In experiments on SnO2 (Pbcn), a = 4.714, b = 5.727, c = 5.214 Å (powder, X-ray diffraction, on the paper's own axes). In experiments on SnO2 (P42/mnm), the density is 7 g/cm³ (288 to 298 K). HSE gives alpha-PbO2-type SnO2 [#60] a lattice constant a of 4.726 Å, a cell length b of 5.742 Å, a cell length c of 5.232 Å, a calculated density of 7.051 g/cm³, a mean NN distance of 2.032 Å and a d_min(Sn–any atom) of 2.032 Å.
GGA-PBEsol gives AlAu2Zr [#225] a lattice constant a of 6.574 Å, a calculated density of 11.97 g/cm³ and a mean NN distance of 2.847 Å.
As measured, unstrained ZnS (4H, P63mc) has a = 3.814, c = 12.46 Å. As measured, unstrained ZnS (phase not stated) has a density of 4.09 g/cm³ (300 K). GGA-PBEsol predicts that 4H-ZnS (+2% axial strain in the [0001] direction) has a lattice constant a of 3.768 Å, a cell length c of 12.64 Å, a calculated density of 4.162 g/cm³, a mean NN distance of 2.325 Å, a min. Zn–1NN distance of 2.325 Å and a longest center-to-vertex distance in the Zn coordination polyhedron of 2.344 Å.
HSE06+D3 predicts that Te2Se [#160] (pressurized to 1 GPa) has a lattice constant a of 4.006 Å, a cell length c of 19.04 Å, a calculated density of 6.290 g/cm³, a mean NN distance of 2.860 Å, a min. Se–1NN distance of 2.807 Å and a longest center-to-vertex distance in the Se coordination polyhedron of 2.807 Å.
When unstrained Co (hcp, P63/mmc) is measured, the density is 8.71 g/cm³ (298 K). When unstrained Co (α, hcp, P63/mmc) is measured, a = 2.502, c = 4.061 Å (298 K). GGA-PBEsol predicts that hcp Co [P63/mmc] (-1.6% uniaxial strain along [1-100]) has a lattice constant a of 2.427 Å, a cell length c of 3.971 Å, a calculated density of 9.551 g/cm³, a mean NN distance of 2.427 Å, a min. Co–1NN distance of 2.427 Å and a longest center-to-vertex distance in the Co coordination polyhedron of 2.470 Å.
Experimentally, C4H5N3O2 (P1) has a = 3.898, b = 5.723, c = 6.267 Å (single crystal, 104.8 K, single-crystal X-ray diffraction, on the paper's own axes). HSE06+D3 gives C4H5N3O2 [P1] (-2% uniaxial strain along [010]) a lattice constant a of 4.084 Å, a cell length b of 5.574 Å, a cell length c of 5.993 Å, a calculated density of 1.600 g/cm³, a mean NN distance of 1.169 Å and a min. C–1NN distance of 1.079 Å.
In experiments on C10HgMn2O10 (P-1), a = 6.325 Å (single crystal, single-crystal X-ray diffraction, on the paper's own axes). r2SCAN+rVV10 gives C10HgMn2O10 [#2] (+4.5% equibiaxial strain in (010)) a lattice constant a of 6.360 Å, a cell length b of 6.017 Å, a cell length c of 9.658 Å, a calculated density of 2.736 g/cm³, a mean NN distance of 1.268 Å and a min. O–1NN distance of 1.144 Å.
r2SCAN+D3(BJ) predicts that Mo4TaSe10 [#1] (pressurized to 3 GPa) has a lattice constant a of 5.743 Å, a cell length b of 6.424 Å, a cell length c of 8.772 Å, a calculated density of 7.707 g/cm³, a mean NN distance of 2.516 Å and a min. Ta–1NN distance of 2.542 Å.
HSE predicts that GaNa4I5 [#12] has a lattice constant a of 15.31 Å, a cell length b of 4.607 Å, a cell length c of 11.31 Å, a calculated density of 3.808 g/cm³, a mean NN distance of 3.249 Å and a conventional unit-cell parameter β of 119.5 °.
HSE predicts that Ga5AlB2N8 [P3m1] (at 12 GPa) has a lattice constant a of 2.983 Å, a cell length c of 19.55 Å, a calculated density of 5.615 g/cm³, a mean NN distance of 1.760 Å, a min. B–1NN distance of 1.488 Å and a longest center-to-vertex distance in the B coordination polyhedron of 1.496 Å.
GGA-PBEsol gives FeMnYSi2 [#22] a lattice constant a of 5.427 Å, a cell length b of 10.01 Å, a cell length c of 16.38 Å, a calculated density of 5.733 g/cm³, a mean NN distance of 2.425 Å and a min. Fe–1NN distance of 2.281 Å.
GGA-PBEsol gives Mg2SnSiN4 [I-4] a lattice constant a of 4.711 Å, a cell length c of 8.798 Å, a calculated density of 4.277 g/cm³, a mean NN distance of 1.885 Å, a min. Mg–1NN distance of 2.074 Å and a longest center-to-vertex distance in the Mg coordination polyhedron of 2.115 Å.
r²SCAN gives Ru3Ti2Zr2N7 [#160] (-0.5% equibiaxial strain in (0001)) a lattice constant a of 3.171 Å, a cell length c of 49.72 Å, a calculated density of 7.818 g/cm³, a mean NN distance of 2.117 Å, a min. Ti–1NN distance of 2.023 Å and a longest center-to-vertex distance in the Ti coordination polyhedron of 2.293 Å.
r²SCAN predicts that CaAuBi [P63mc] (-1.5% biaxial strain in the (0001) plane) has a lattice constant a of 4.736 Å, a cell length c of 7.982 Å, a calculated density of 9.553 g/cm³, a mean NN distance of 2.925 Å, a min. Au–1NN distance of 2.849 Å and a longest center-to-vertex distance in the Au coordination polyhedron of 3.192 Å.
r²SCAN predicts that Ga2Hf5C3 [#166] (-1.6% equibiaxial strain in (10-10)) has a lattice constant a of 3.288 Å, a cell length c of 48.84 Å, a calculated density of 11.78 g/cm³, a mean NN distance of 2.367 Å, a min. Hf–1NN distance of 2.210 Å and a longest center-to-vertex distance in the Hf coordination polyhedron of 2.350 Å.
In the lab, CsPbBr3 (perovskite, Pnma) shows a = 5.874 Å (on the paper's own axes). In the lab, unstrained CsPbBr3 (orthorhombic, Pnma) shows a density of 4.86 g/cm³. r²SCAN gives orthorhombic CsPbBr3 [Pnma] (+1% uniaxial strain along [001]) a lattice constant a of 9.811 Å, a cell length b of 4.603 Å, a cell length c of 17.11 Å, a calculated density of 4.984 g/cm³, a mean NN distance of 3.118 Å and a min. Pb–1NN distance of 2.870 Å.